First-principles data

rev-vdW-DF2 predicts that Hf4ZrSe8Te2 (#156) has a mean density of states in a window of roughly ±0.4 eV centred on EF of 0.199 states/eV per atom.
HSE06 gives magnesium monoxide (#156) an E_onset (α = 10 μm⁻¹) of 5.686 eV, a R at 589 nm of 5.672 %, a real part of the complex refractive index at 589 nm of 1.625, an extinction coefficient k at 589 nm of 0.000, a real part of the complex refractive index at 193 nm of 1.857 and an extinction coefficient k at 193 nm of 0.250. In the lab, MgO (Fm-3m) shows a refractive index of 1.737 (polycrystal, at 587.6 nm, hot-pressed, Irtran 5).
PBEsol predicts that NbNi8 (#139) (biaxial ε∥ = +0.75%, (100) plane) has a mean density of states in a window of roughly ±0.2 eV centred on EF of 1.314 states/eV per atom, a DOS spin polarization near EF of -19.08 %, a maximum site-projected spin moment of 0.127 μ_B, an E_strained − E_unstrained of 1.444 meV/atom and an average in-plane stress (tensile positive) of 3.042 GPa.
LDA gives MgPbSnTe3 (#156) (remark: doubtful: the gap is so narrow that the bands may be crossed or inverted) a calculated direct band gap of 0.487 eV.
HSE06 predicts that orthorhombic antiperovskite Ca3SiO (#62) has a calculated direct band gap of 0.651 eV. When it is measured, the band gap is 0.87 eV (powder, diffuse reflectance).
TPSS predicts that SrCaZrVO6 (F-43m) has a magnetic moment per atom of 0.10 Bohr magnetons per atom.
rev-vdW-DF2 predicts that HfPt2Se3Te3 (#8) (lattice fixed to that of VPt2Se3Te3) has a mean density of states in a window of roughly ±0.2 eV centred on EF of 0.285 states/eV per atom.
optB88-vdW gives TiPdSi (#186) a calculated VBM–CBM gap of 0.00 eV.
r2SCAN gives Hf6AlGaN (#216) a V/N of 18.3 Å3/atom.
PBEsol+DMFT gives D022 niobium trialuminide (shear strain of +1.5% between the [100] and [001] directions) a calculated VBM–CBM gap of 0.00 eV. When unstrained NbAl3 (tI8 (Al3Ti type), I4/mmm) is measured, the band gap is 0 eV (a metal, no gap).
PBEsol predicts that Fe4CoRh (#216) has a formation energy per atom of 0.12 eV atom⁻¹.
PBEsol predicts that Ba2PtNiO6 (#225) (remark: doubtful) has a V/N of 12.5 Å3/atom.